DFT results

We ran DFT (PBEsol) on nitratine (NaNO3) [R-3c] (at 8 GPa) and found that its computed minimum direct band gap is 3.374 eV.

In the lab, Cd1 O4 Zn3 (alloy, P63mc) shows a band gap of 2.46 eV (film, near-band-edge luminescence). When Cd1 O4 Zn3 [Cm, no. 8] (+1% axial strain in the [100] direction) is calculated with HSE06@PBE, the computed minimum direct band gap is 1.861 eV.